Computed values

crystal; space group; case; theory; remark; result; experiment
PtPdNi2; C2/m; -; BLYP; -; "density of states within about 0.2 eV of the Fermi level 1.569 states/eV per atom; mean Fermi velocity 2.376 10⁵ m/s; spin polarisation near the Fermi level -75.05 %; largest spin moment on one atom 0.824 μB"; -
orthorhombic PtPdGeSi; Pmc2₁; -; revPBE; -; density of states within about 0.2 eV of the Fermi level 0.281 states/eV per atom; -
hexagonal Zr₃Cu₄Ga₂; P-62m; -; TPSS; -; density of states within about 0.2 eV of the Fermi level 0.540 states/eV per atom; -
rhombohedral MoNb₄C₂N₃; R-3m; at 5 GPa; AM05; doubtful: the k-mesh, or the interpolation on it, may be too coarse; density of states within about 0.2 eV of the Fermi level 0.494 states/eV per atom; -
TiNiCuAl; P4mm; -; LDA; -; "density of states within about 0.2 eV of the Fermi level 0.926 states/eV per atom; mean Fermi velocity 3.298 10⁵ m/s; largest spin moment on one atom 0.000 μB"; -
orthorhombic PtPdSi₂; Pmn2₁; +0.8% biaxial strain in the (100) plane; PBEsol; -; "density of states within about 0.2 eV of the Fermi level 0.239 states/eV per atom; energy relative to the unstrained cell 1.104 meV/atom; mean in-plane stress, positive in tension 1.678 GPa"; -
tetragonal iron selenide; P4/nmm; -1.5% uniaxial strain along [110]; r2SCAN; doubtful; "density of states within about 0.2 eV of the Fermi level 0.749 states/eV per atom; mean Fermi velocity 2.416 10⁵ m/s"; -
tetragonal Hf₃TiCN₃; P4mm; -1% biaxial strain in the (110) plane; MS2; -; density of states within about 0.2 eV of the Fermi level 0.305 states/eV per atom; -
AlBNP; P3m1; -; r2SCAN; -; density of states within about 0.2 eV of the Fermi level 0.197 states/eV per atom; -
Ge2PbC3; P3m1; -; LDA; -; density of states within about 0.2 eV of the Fermi level 0.157 states/eV per atom; -
cubic PdAu₂Sn; Fm-3m; -; PBEsol; -; "density of states within about 0.2 eV of the Fermi level 0.457 states/eV per atom; mean Fermi velocity 7.695 10⁵ m/s"; -
tetragonal PbTiO₂Te; I4mm; at 10 GPa; PBEsol; -; density of states within about 0.2 eV of the Fermi level 0.275 states/eV per atom; -
rhombohedral iron platinum; R-3m; -; AM05; -; "density of states within about 0.2 eV of the Fermi level 0.758 states/eV per atom; mean Fermi velocity 4.439 10⁵ m/s; spin polarisation near the Fermi level -50.21 %; largest spin moment on one atom 2.892 μB"; FePt (P4/mmm): ordered moment = 2.8 μB (for Fe)
NbMoS₄; -; 2D form, +1% uniaxial strain in its plane, at right angles to a shortest lattice vector; LDA; -; density of states within about 0.2 eV of the Fermi level 0.487 states/eV per atom; -
monoclinic SnTiMoSe₆; Cm; -; PBEsol; doubtful; density of states within about 0.2 eV of the Fermi level 0.443 states/eV per atom; -
hexagonal FeTaP₂I₂; P-6m2; +1.6% biaxial strain in the (0001) plane, other dimensions held; PBE+D3(BJ); -; "density of states within about 0.2 eV of the Fermi level 0.673 states/eV per atom; spin polarisation near the Fermi level -39.96 %; largest spin moment on one atom 1.497 μB; mean in-plane stress, positive in tension 2.037 GPa"; -
orthorhombic TiTaMo; Imma; +5.4% shear strain between [100] and [001]; r2SCAN+rVV10; -; density of states within about 0.2 eV of the Fermi level 0.798 states/eV per atom; -
trigonal Pb₃Ge₅; P3m1; -; PBEsol; -; density of states within about 0.2 eV of the Fermi level 0.329 states/eV per atom; -
NbMoTe4; -; sheet, +1% biaxial strain in its plane; PBEsol; -; "density of states within about 0.2 eV of the Fermi level 0.748 states/eV per atom; energy relative to the unstrained cell 1.734 meV/atom; mean in-plane stress, positive in tension 0.921 N/m"; -
tetragonal Mn₃Zn₂In; P4/mmm; -; PBE; -; "density of states within about 0.2 eV of the Fermi level 0.714 states/eV per atom; spin polarisation near the Fermi level -47.11 %; largest spin moment on one atom 3.102 μB"; -
monoclinic In₂PSb; Cm; -; LDA; -; density of states within about 0.2 eV of the Fermi level 0.411 states/eV per atom; -
Ta3Hf2N5; Amm2; -; PBEsol; -; density of states within about 0.2 eV of the Fermi level 0.457 states/eV per atom; -
tetragonal CuZnO₂; P4/nmm; on the lattice of SnZnO2; PBE; doubtful; density of states within about 0.2 eV of the Fermi level 0.244 states/eV per atom; -
orthorhombic Ni₂GeSi; Pmm2; +1.6% uniaxial strain along [100]; PBE; -; "density of states within about 0.2 eV of the Fermi level 0.321 states/eV per atom; mean Fermi velocity 5.693 10⁵ m/s; energy relative to the unstrained cell 0.409 meV/atom; uniaxial stress, positive in tension 0.770 GPa"; -